Calculations on W2FePd (P4/mmm) with DFT (r2SCAN) yield an average volume per atom of 14.3 Å3/atom. With DFT (r2SCAN), we obtain for hexagonal TaWMn3Ge (tantalum tungsten manganese germanide) (No. 186) a computed E_g of 0.00 eV. Calculations on ZrTaN3 (Ibca) with G0W0 with spin-orbit coupling yield a computed E_g of 1.98 eV. With PET-OMat, harmonic, on a structure that the potential relaxed and DFT didn't, we obtain for monoclinic InVTe3 (indium vanadium telluride) (No. 11) a frequency of the softest zone-centre optic mode with a machine-learning interatomic potential (negative when imaginary) of 27 cm^-1, a highest zone-centre mode wavenumber from an ML force field neglecting LO/TO splitting of 246 cm^-1, a minimum phonon frequency over cell-doubling q-points with a machine-learned interatomic potential (negative values denote imaginary frequencies) of 13 cm^-1, a most negative phonon frequency (MLIP, 0 if no imaginary modes) of 0 cm^-1, a phonon ω_max (MLIP) of 246 cm^-1 and a first moment of the normalised phonon DOS from a machine-learned potential of 118 cm^-1. Calculations on the (11-1) face of monoclinic Cs2GeTe4Tl (No. 5) with DFT (r2SCAN) (remark: perhaps lowered by a distortion) yield a surface energy of 0.19 J/m^2. Calculations on orthorhombic CoZnB (cobalt zinc boride) (No. 63) with DFT (r2SCAN) yield an average volume per atom of 9.8 Å3/atom. With derived from the RPA on the spins' coupling (on r²SCAN+U's orbitals), we obtain for monoclinic AgMn2AlTe4 (silver manganese aluminum telluride) (No. 5) a RPA stabilisation of the most favourable antiparallel state with respect to the ferromagnet of 267 meV per magnetic atom. With DFT (r2SCAN), we obtain for tetragonal LaFe4Si2 (lanthanum iron silicide) (No. 139) (remark: the magnetic order is undecided) a magnetization M of 0.00 μ_B/atom. Calculations on tetragonal LiLa2Rh4As3 (lithium lanthanum rhodium arsenide) (No. 115) with DFT (r2SCAN) yield a crystallographic density D_x of 8.46 g cm⁻³, an energy above the lowest-energy combination of other phases of -7 meV/atom, an atomisation energy per atom of 5.00 eV per atom and a N(E_F) of 0.35 per eV per atom. With r²SCAN+U+rVV10, we obtain for MnRhO2(SeO3) (P212121) (remark: the magnetic order is undecided) a magnetization M of 0.50 μ_B/atom. Calculations on monoclinic BFeNaO6Si (No. 4) with DFT (r2SCAN) yield a crystallographic density D_x of 3.71 g cm⁻³, an energy above the lowest-energy combination of other phases of 98 meV/atom and an atomisation energy per atom of 5.60 eV per atom. Calculations on monoclinic AsBrO4Te (No. 11) with r²SCAN+rVV10 yield a crystallographic density D_x of 4.92 g cm⁻³, an energy above the lowest-energy combination of other phases of 91 meV/atom and an atomisation energy per atom of 3.62 eV per atom. Calculations on orthorhombic Ta2Te5 (tantalum telluride) (No. 25) with r²SCAN+rVV10 yield an average volume per atom of 27.6 Å3/atom. With DFT (r2SCAN), we obtain for rhombohedral Sr3ScMoO6 (strontium scandium molybdenum oxide) (No. 167) an average volume per atom of 14.1 Å3/atom. With r²SCAN+U, we obtain for BaCa2CuFe2O7 (P4/mmm) a magnetization M of 0.00 μ_B/atom. Calculations on the (010) face of orthorhombic Mn-Fe-Ir compound Mn5FeIr3 (No. 63) with DFT (r2SCAN) yield a surface energy of 2.25 J/m^2. Calculations on triclinic AlBCoCrSe6 (No. 1) with r²SCAN+rVV10 (remark: the magnetic order is undecided) yield a magnetization M of 0.17 μ_B/atom. With r²SCAN+U, we obtain for monoclinic Mo9O26 (molybdenum oxide) (No. 13) an average volume per atom of 14.3 Å3/atom. In experiments on Mo9O26 (P2/c), the volume is 13.86 Å³/atom (diffraction). Calculations on As2S5 (Fdd2) with hybrid DFT (HSE06) yield a computed E_g of 2.99 eV. Experiment gives As2S5 (amorphous) an optical gap of 2.2 eV (optical absorption edge). With r²SCAN+rVV10, we obtain for hexagonal vanadium monophosphide (VP) (No. 187) a crystallographic density D_x of 5.17 g cm⁻³, an atomisation energy per atom of 5.12 eV per atom and a N(E_F) of 0.274 per eV per atom. Experiment gives VP (hexagonal, P63/mmc) a density of 4.7 g/cm³. With DFT (r2SCAN), we obtain for the (0001) surface of Th2Fe9Si (P3m1) a surface energy of 1.82 J/m^2. Calculations on rhombohedral BN3Zn3 (No. 155) with DFT (r2SCAN) yield an average volume per atom of 11.6 Å3/atom. Calculations on rock-salt barium sulphide with r²SCAN+rVV10 yield a modulus of rigidity (G) of 27 GPa and an E of 67 GPa. With DFT (r2SCAN), we obtain for MnCo2P (Fm-3m) a formation energy from the elements of -0.33 eV per atom.